Compound, Space group, System, experiment, Method, Remark, Result
CaSrCuO3, No. 44, -, -, SevenNet-l3i5 (machine-learned potential), -, volume 13.9 Å³/atom
Cd4SiS6, No. 9, -, -, PW91, doubtful: it includes the strain energy of another functional's geometry, formation energy -0.64 eV/atom
Cd3SeTe2, No. 44, -, -, WC, -, hole mass (harmonic mean over directions) 0.142 m_e
Ca2FeTaO6, No. 123, -, -, PET-OMat-S (machine-learned potential), without LO-TO splitting, highest zone-center phonon 779 cm-1
W4Se3Te5, P3m1, +1.6% biaxial strain in the (0001) plane, -, r²SCAN+rVV10, -, electron effective mass 0.52 m_e
Zn3STe2, No. 156, -, -, Stillinger-Weber (force field), -, volume 25.5 Å³/atom
MgCdSn2S4, No. 38, -, -, PBE, -, formation energy -0.60 eV/atom
Zn2Sc3AlO8, No. 166, -1% biaxial strain in the (0001) plane, -, rigid-ion Morse (force field), -, "energy relative to the unstrained cell 2.384 meV/atom; mean in-plane stress, positive in tension -3.443 GPa"
Pb2TiSnO6, No. 107, +0.5% biaxial strain in the (001) plane, -, MACE-MPA-0 (machine-learned potential), -, volume 15.0 Å³/atom
Sr2GaSbO6, No. 225, -1% biaxial strain in the (110) plane, -, HSE06@PBE, -, calculated smallest direct gap 2.964 eV
InGaAlN3, No. 156, -0.75% biaxial strain in the (0001) plane, -, r2SCAN, -, calculated smallest direct gap 1.100 eV
BiGaO3, No. 140, -, -, PBE, -, volume 12.0 Å³/atom
TaGa3, I4/mmm, -, volume = 16.05 Å³/atom (diffraction), PET-OMAD-S (machine-learned potential), -, volume 15.4 Å³/atom
Ag6GaSb, No. 187, -, -, r²SCAN+SOC, doubtful: it includes the strain energy of another functional's geometry, formation energy 0.06 eV/atom
Zr2NbWC4, C2/m, -1.2% uniaxial strain along [100], -, r2SCAN, -, volume 11.7 Å³/atom
Sr2ZrTiO6, No. 87, at 3 GPa, -, PBE, -, volume 13.1 Å³/atom